First-principles data

At the r²SCAN level, ZnMgO2 [P3m1] (P3m1 ordering, 25% unlike pairs) shows a computed band gap E_g of 2.1 eV. Measurements on Mg0.5Zn0.5O (alloy) find a band gap of 4.5 eV (film). According to PBE+D3(BJ), W2S3Se [Cm] (ε_[010] = -1.5%, uniaxial) has a mean atomic volume of 18 Å³ per atom. According to PBEsol, NaSr2TaS6 [Fm-3m] has an electronic DOS in a window of about ±0.2 eV centered on the Fermi energy of 0.780 states/eV per atom. According to PBE, half-Heusler BiPdNd (remark: not the ground state) has a calculated density of 9.361 g/cm3, an average distance from each atom to its closest neighbor of 2.981 Å, an a-axis length of 6.883 Å and an average distance from the Nd site to its 4 nearest neighbors of 2.981 Å. Measurements on it find a = 6.726 Å (300 K, powder X-ray diffraction). According to MACE-MPA-0 (machine-learned potential), Sn2CGe [P-4m2] has a shear modulus (VRH average) of 26.68 GPa, a VRH Young's modulus of 71.80 GPa, a stiffness matrix element C11 of 113.7 GPa, a stiffness matrix element C12 of 46.03 GPa, a stiffness matrix element C13 of 67.53 GPa and a stiffness matrix element C33 of 112.0 GPa. According to r²SCAN, WNi [P4/mmm] (+1.6% biaxial strain in the (001) plane) has a wavenumber of the lowest-lying optical phonon at the Brillouin zone centre (negative if imaginary) of 169.3 cm⁻¹. At the MACE-MPA-0+D3(BJ) (machine-learned potential) level, Cd3Zn3SSe5 [P3m1] shows a mean atomic volume of 25 Å³ per atom. According to PBE, potassium iodide [P63/mmc] (at a pressure of 1 GPa) has an a-axis length of 4.818 Å, a c-axis lattice parameter of 8.491 Å, a calculated density of 3.230 g/cm3 and an average distance from each atom to its closest neighbor of 3.499 Å. In the lab, KI (cubic, Fm-3m) at ambient pressure shows a density of 3.12 g/cm³ (298 K). At the PBE+D4 level, ZnMgSe2 [R3m] (remark: doubtful; without LO-TO splitting) shows a highest phonon wavenumber at q = 0 (without LO–TO splitting) of 288 cm⁻¹. According to PBE, Sc2Ga2AlN5 [I-4m2] has a mean atomic volume of 13 Å³ per atom. At the PBE level, GeSi3O8 [Fmm2] shows an a-axis length of 5.390 Å, a lattice constant b of 12.91 Å, a c-axis lattice parameter of 13.16 Å, a calculated density of 2.066 g/cm3 and an average distance from each atom to its closest neighbor of 1.635 Å. At the MACE-MPA-0 (machine-learned potential) level, Co2Ir [I4/mmm] (remark: not the ground state) shows a formation enthalpy of 0.1 eV/atom. According to PBE, Co4YLu [F-43m] (ferromagnetic order) has a mean atomic volume of 15 Å³ per atom. According to PBE, bcc indium metal has a mean atomic volume of 28 Å³ per atom. When In (I4/mmm) is measured, the volume is 25.49 Å³/atom (diffraction). According to MACE-MPA-0 (machine-learned potential), GaIn2Sb3 [P3m1] has a mean atomic volume of 34 Å³ per atom. At the PBEsol level, Hf3ZrSi4 [Pmm2] shows a mean atomic volume of 17 Å³ per atom. According to PBE, InGaP2 [P3m1] has a stiffness matrix element C33 of 146.2 GPa, a stiffness matrix element C44 of 31.61 GPa, a Hill-averaged Poisson ratio of 0.257, an empirical Vickers hardness estimate of 5.722 GPa, a speed of sound (longitudinal, polycrystalline) of 5.168 km s⁻¹ and a polycrystalline transverse sound velocity of 2.957 km s⁻¹. At the LDA level, YGaSb2 [P3m1] (remark: doubtful: the gap is so narrow that the bands may be crossed or inverted) shows a computed band gap E_g of 0.1 eV. According to PBE, HfCoO3 [R-3] has a calculated density of 8.094 g/cm3, an average distance from each atom to its closest neighbor of 2.049 Å, an a-axis length of 5.358 Å, a c-axis lattice parameter of 14.13 Å and an average distance from the Co site to its 6 nearest neighbors of 2.157 Å. According to optB86b-vdW, CoAuSn8 [C222] has an electronic DOS in a window of about ±0.2 eV centered on the Fermi energy of 0.443 states/eV per atom. According to PBE, Pt3CoGe4 [Pm] ((010) plane strained biaxially by -1.6%) has an a-axis length of 5.518 Å, a lattice constant b of 3.756 Å, a c-axis lattice parameter of 6.060 Å, a calculated density of 12.36 g/cm3, an average distance from each atom to its closest neighbor of 2.447 Å and a distance from platinum to the closest atom in its first coordination shell of 2.417 Å. According to PBE+U, Rb3Co2F9 [P63/mmc] has an a-axis length of 6.128 Å and a c-axis lattice parameter of 14.59 Å. At the rev-vdW-DF2 level, 1T-titanium(IV) selenide [P-3m1] ((0001) plane strained biaxially by -1%) (remark: without LO-TO splitting) shows a highest phonon wavenumber at q = 0 (without LO–TO splitting) of 304 cm⁻¹. At the PBEsol level, Al3In3P2As4 [Cm] shows a mean atomic volume of 25 Å³ per atom. According to PBEsol, Nb2TaSrO6 [Amm2] ((100) plane strained biaxially by -1%) has a computed band gap E_g of 0.0 eV. According to GLLB-SC, a 2D sheet of Sb2Se2Te (biaxially strained in plane by +0.8%) has a harmonic average of the effective mass of holes over crystal directions of 0.493 m_e. According to PBE, Sn2Ni5Pd [Pmm2] has a formation enthalpy of -0.2 eV/atom. According to HSE06@PBE, Zn3SSe2 [Cmc21] ((100) plane strained biaxially by -3%) has a computed band gap E_g of 2.8 eV. At the EAM (force field) level, Co4Ni3Cu [Pmmm] shows a bulk modulus of 174 GPa. At the LAK level, TiO2-II [Pbcn] shows a computed band gap E_g of 3.2 eV. In the lab, TiO2 (Pbcn) shows a band gap of 3.18 eV (powder, nanostructure, valence-loss EELS and UV-VIS diffuse reflectance). At the PBEsol level, SiSn [P63mc] shows a mean atomic volume of 27 Å³ per atom. At the PBE level, Sc4AlN5 [C2/m] (-1% biaxial strain in the (010) plane) shows a largest Sc–ligand distance in the first coordination shell of 2.282 Å and a strain component in the direction normal to (010) of 0.475 %.